DFT (PBE) run on hcp metallic silver finished: lattice constant a = 2.931 Å, lattice constant c = 4.801 Å, density = 10.03 g/cm³, mean distance to the nearest neighbour = 2.931 Å, shortest distance from Ag to its first shell of neighbours = 2.931 Å, longest distance from Ag to its first shell of neighbours = 2.937 Å [observed: a = 2.93, c = 4.79 Å (diffraction); Ag (phase not stated): density = 10.5 g/cm³ (293 K, cubic)]
DFT-LDA run on NbO4V [I-4m2, #119] finished: density of states within about 0.2 eV of the Fermi level = 0.590 states/eV per atom, spin polarisation near the Fermi level = 90.07 %, largest spin moment on one atom = 1.601 μB
DFT (PBE) run on GeHf2O8Sn [Immm, #71], under biaxial strain of -1.6% in the (001) plane finished: longest distance from Sn to its first shell of neighbours = 2.104 Å, strain normal to the (001) plane = 0.420 %
revTPSS run on wurtzite gallium mononitride [P63mc, #186] finished: volume = 11.5 Å³/atom [observed: volume = 11.52 Å³/atom (diffraction)]
PET-OMAD-S (machine-learned potential) run on In3N6Sc2Y [P3m1, #156] finished: formation energy = -0.90 eV/atom
HSEsol run on Pb2ZrTiO6 [P4mm], -2% biaxial strain in the (100) plane finished: theoretical band gap = 3.35 eV
r2SCAN meta-GGA run on boron carbide (B13C2), under biaxial strain of -1.5% in the (10-10) plane finished: volume = 7.2 Å³/atom
vdW-DF-C09 run on AsCa3Sb [Pm-3m, #221] (remark: without LO-TO splitting) finished: highest zone-center phonon = 319 cm-1
HSE06@PBE run on tetragonal rutile tin(IV) oxide, under biaxial strain of +3% in the (001) plane finished: theoretical band gap = 2.69 eV [observed: SnO2 (P42/mnm): band gap = 3.5 eV (n-type electrode)]
r2SCAN meta-GGA run on Nb2P3Ta [C2/m, #12] finished: density = 7.895 g/cm³, mean distance to the nearest neighbour = 2.526 Å, lattice constant a = 14.09 Å, lattice constant b = 3.408 Å, lattice constant c = 8.713 Å, β of the conventional cell = 112.5 °
PBE0@PBE run on ordered Mo0.5W0.5S2 [P-6m2, #187], under biaxial strain of +2% in the (0001) plane finished: theoretical band gap = 1.81 eV [observed: unstrained Mo0.5W0.5S2 (alloy, P63/mmc): band gap = 1.4 eV (photoluminescence at ambient conditions)]
RPBE run on post-perovskite gallium sesquioxide (remark: doubtful: it includes the strain energy of another functional's geometry) finished: energy relative to the C2/m structure = 232.3 meV/atom
r2SCAN meta-GGA run on O5TaV [P21/m, #11], P = 5 GPa finished: longest distance from V to its first shell of neighbours = 1.982 Å, change in volume = -2.768 %
r2SCAN meta-GGA run on CoSb6Se2 [P-62m] finished: density of states at the Fermi level = 0.568 states/eV per atom
DFT-LDA run on InBN2 [P-4m2] finished: formation energy = -0.32 eV/atom
DFT (PBE) run on EuTe2Zn [R-3m, #166] finished: volume = 29.8 Å³/atom